BaSb$_2$O$_6$ (barium antimonate) [P$\bar{3}$1m] (biaxially strained by -1.2% in the (11$\bar{2}$0) plane) was studied in PBEsol (remark: without LO-TO splitting), where its highest zone-center phonon frequency equals 650 cm-1.
Within MACE-MPA-0+D3(BJ) (machine-learned potential), Sc$_2$InAl$_2$N$_5$ [R3m] (remark: without LO-TO splitting) is found to have a highest zone-center phonon frequency of 683 cm-1.
Within PET-OMat-S (machine-learned potential), SrCaHfRuO$_6$ [F$\bar{4}$3m] (remark: without LO-TO splitting) is found to have a highest zone-center phonon frequency of 832 cm-1.
Within RPBE, a 2D form of BiSbSe$_3$ (remark: without LO-TO splitting) is found to have a highest zone-center phonon frequency of 191 cm-1.
Within SevenNet-l3i5 (machine-learned potential), AgPbAs [P4$_2$/mmc] (P = 3 GPa) (remark: without LO-TO splitting) is found to have a highest zone-center phonon frequency of 251 cm-1.
zinc-blende BeSe [F-43m] (+1% uniaxial strain along [110]) was studied in PBEsol (remark: without LO-TO splitting), where its highest zone-center phonon frequency equals 508 cm-1. When BeSe (F-43m) is measured, the highest zone-centre phonon is 501 cm⁻¹ (film, Raman scattering).
Within PBE+D3(BJ), WMoS2Se2 [P-6m2] (-4.5% biaxial strain in the (0001) plane, other dimensions held) (remark: without LO-TO splitting) is found to have a highest zone-center phonon frequency of 446 cm-1.
Within PET-OMAD-S (machine-learned potential), Zr$_3$N [R$\bar{3}$c] (remark: without LO-TO splitting) is found to have a highest zone-center phonon frequency of 517 cm-1.
Within PBEsol, spinel cadmium gallate (remark: without LO-TO splitting) is found to have a highest zone-center phonon frequency of 693 cm-1.
Within SevenNet-0 (machine-learned potential), NaAlTe2 [P3m1] (remark: without LO-TO splitting) is found to have a highest zone-center phonon frequency of 334 cm-1.
Ti$_2$MoIr [Fm$\bar{3}$m] was studied in PBEsol (remark: without LO-TO splitting), where its highest zone-center phonon frequency equals 280 cm-1.
Ba$_2$PCl [R$\bar{3}$m] (uniaxial [1$\bar{1}$00] strain of +3%) was studied in LDA (remark: without LO-TO splitting), where its highest zone-center phonon frequency equals 217 cm-1.
Within MACE-MPA-0 (machine-learned potential), LaYAl$_2$O$_6$ [Fm$\bar{3}$m] (remark: without LO-TO splitting) is found to have a highest zone-center phonon frequency of 793 cm-1.
Within PET-OMat-S (machine-learned potential), rock-salt TiC [Fm-3m] (+1.5% biaxial strain in the (001) plane, other dimensions held) (remark: without LO-TO splitting) is found to have a highest zone-center phonon frequency of 458 cm-1.
sinoite (disilicon dinitride oxide) (P = 15 GPa) was studied in PBE (remark: without LO-TO splitting), where its highest zone-center phonon frequency equals 1055 cm-1.
BAs [P63/mmc] (+3% biaxial strain in the (0001) plane) was studied in rev-vdW-DF2 (remark: without LO-TO splitting), where its highest zone-center phonon frequency equals 721 cm-1. In the lab, unstrained BAs (zinc blende, F-43m) shows a highest zone-centre phonon of 697.7 cm⁻¹ (single crystal, Raman spectroscopy).
Within GFN1-xTB (tight binding), Ga$_5$AlPAs$_5$ [Pm] (remark: without LO-TO splitting) is found to have a highest zone-center phonon frequency of 364 cm-1.
3R-gallium(II) selenide was studied in rVV10 (remark: without LO-TO splitting), where its highest zone-center phonon frequency equals 287 cm-1. When it is measured, the highest zone-centre phonon is 307.4 cm⁻¹ (γ, single crystal, 298 K, A1 mode, Raman scattering).
ZrO$_2$ (zirconium dioxide) [Fm$\bar{3}$m] (fixed CeO$_2$ cell) was studied in r²SCAN (remark: without LO-TO splitting), where its highest zone-center phonon frequency equals 423 cm-1. When unstrained ZrO2 (monoclinic, P21/c) is measured, the highest zone-centre phonon is 753 cm⁻¹ (powder, Raman spectroscopy).
Within PBEsol, Pt$_2$AgZn [Pmmm] (remark: without LO-TO splitting) is found to have a highest zone-center phonon frequency of 202 cm-1.
rosiaite-type strontium metaantimonate (biaxially strained by +1.5% in the (0001) plane) was studied in PBE (remark: without LO-TO splitting), where its highest zone-center phonon frequency equals 619 cm-1.
Pb2AlTaO6 [Fm-3m] (on the lattice of Ba2AlTaO6) was studied in MACE-MPA-0 (machine-learned potential) (remark: without LO-TO splitting), where its highest zone-center phonon frequency equals 725 cm-1.
Ta$_2$MnFe [P4/mmm] was studied in MACE-MPA-0 (machine-learned potential) (remark: without LO-TO splitting), where its highest zone-center phonon frequency equals 255 cm-1.
BaZnNF [P4/nmm] was studied in SevenNet-0 (machine-learned potential) (remark: without LO-TO splitting), where its highest zone-center phonon frequency equals 412 cm-1.